Computed values

## C14H14CoN2O4 in P-1
r2SCAN+rVV10 results
gap slope with pressure: -24.7 meV/GPa
computed gap slope with log volume: 0.35 eV
computed least direct gap slope with log volume: 0.34 eV
log moment slope with log volume: -0.01
hydrostatic bulk modulus: 14.3 GPa

## YZrAs in P4/nmm
r2SCAN meta-GGA results
electrons per atom (filled shells, Y 4d): 2.1
band centre from the Fermi level (filled shells, Y 4d): -2.23 eV
electrons per atom (filled shells, Zr 4d): 3.2
band centre from the Fermi level (filled shells, Zr 4d): -1.75 eV
electrons per atom (filled shells, As 4s): 1.5
band centre from the Fermi level (filled shells, As 4s): -11.59 eV

## V3OF11 in Pc
HSE06 hybrid DFT results
sizes of the largest moments within atomic spheres (V): 0.75 μB

## Li2NiMn(PO4)2 in P21/m
r2SCAN+U shifted to the HSE06 gap results
refractive index at long wavelengths: 1.69
electronic permittivity: 2.86
refractive index at 589 nm: 1.71
birefringence at long wavelengths: 0.014
birefringence at 589 nm: 0.013
Abbe number: 58

## CaLaY2Se4 in P2/m
r2SCAN+rVV10 results
nearest neighbours (Y–Se): 2.86 Å
nearest neighbours (Ca–Se): 2.94 Å
nearest neighbours (La–Se): 3.00 Å

## ordered Ba0.5Ca0.5CO3 in C2/c
r2SCAN meta-GGA results
volume: 13.5 Å³ per atom
experiment: Ba0.5Ca0.5CO3 (P21): volume = 13.45 Å³/atom (diffraction)

## BaRhAsF in P4/nmm
r2SCAN meta-GGA results
plasma frequency: 3.16 eV
rms Fermi velocity: 4.99 ×10⁵ m/s
resistivity times mean free path: 25.1 ×10⁻¹⁶ Ω m²
lowest plasma frequency: 0.13 eV
highest plasma frequency: 3.87 eV
resistivity times mean free path along best axis: 16.7 ×10⁻¹⁶ Ω m²

## ThIrAl in P-62m
r2SCAN meta-GGA results
elastic constant (C11): 183 GPa
elastic constant (C12): 91.3 GPa
elastic constant (C13): 121 GPa
elastic constant (C33): 241 GPa
elastic constant (C44): 61.1 GPa